Comparing methods with experiment: superconducting temperature

### β-PdH
| source | value | notes |
|---|---|---|
| measured | 9 K | NaCl type, approximate value |
| measured | 9.1 K | - |
| measured | 8.8 K | - |
| anisotropic Eliashberg theory in PBEsol | 37.9 K | calculated |
| isotropic Eliashberg theory in PBEsol | 36.6 K | calculated |

### rock-salt HfN (Fm-3m)
| source | value | notes |
|---|---|---|
| measured | 6.2 K | - |
| isotropic Eliashberg theory in PBEsol | 7.2 K | calculated |
| isotropic Eliashberg theory in r²SCAN | 13.1 K | calculated |
| r²SCAN, by McMillan's formula | 14 K | calculated |
| PBEsol+SOC, by Allen and Dynes formula | 8.8 K | calculated |
| PBEsol+SOC | 7.3 K | calculated |
| PBEsol+SOC, by McMillan's formula | 8.4 K | calculated |
| Eliashberg theory (on r²SCAN's linear response, with PBEsol's spin-orbit correction), by isotropic Eliashberg theory | 13.3 K | calculated |
| r2SCAN | 13 K | calculated |

### TiOsP (P-62m)
| source | value | notes |
|---|---|---|
| measured | 1.2 K | C22 (Fe2P type) |
| PBEsol+SOC | 12 K | calculated |
| PBEsol+SOC, by Allen and Dynes formula | 13 K | calculated |
| PBEsol+SOC, by McMillan's formula | 12 K | calculated |

### alpha-ThSi2-type LaSi2 (I41/amd)
| source | value | notes |
|---|---|---|
| measured | 2.3 K | tetragonal |
| isotropic Eliashberg theory in r²SCAN | 1.9 K | calculated |
| isotropic Eliashberg theory in PBEsol | 2.2 K | calculated |
| r²SCAN, by McMillan's formula | 2.2 K | calculated |
| r2SCAN | 1.9 K | calculated |
| r²SCAN, by Allen and Dynes formula | 2.3 K | calculated |
| anisotropic Eliashberg theory in PBEsol | 2.2 K | calculated |

### NbSe3 (P21/m)
| source | value | notes |
|---|---|---|
| measured | 0.9 K | filamentary superconductivity, compacted powder |
| PBEsol | 0.61 K | calculated |
| PBEsol, by McMillan's formula | 0.71 K | calculated |
| PBEsol, by Allen and Dynes formula | 0.73 K | calculated |

### Th2Cu (I4/mcm)
| source | value | notes |
|---|---|---|
| measured | 3.49 K | - |
| isotropic Eliashberg theory in PBEsol | 3.1 K | calculated |
| anisotropic Eliashberg theory in PBEsol | 3.2 K | calculated |

### Mo3Sb7 (Im-3m)
| source | value | notes |
|---|---|---|
| measured | 2.3 K | - |
| measured | 2.2 K | Ir3Ge7 type |
| measured | 2.35 K | in the slightly tetragonal phase below 53 K, by heat capacity, on a single crystal |
| measured | 2.31 K | - |
| PBEsol+SOC, by McMillan's formula | 7.8 K | calculated |
| PBEsol+SOC | 7.5 K | calculated |
| r²SCAN, by Allen and Dynes formula | 11 K | calculated |
| r2SCAN | 10 K | calculated |
| r²SCAN, by McMillan's formula | 10 K | calculated |
| PBEsol+SOC, by Allen and Dynes formula | 8.1 K | calculated |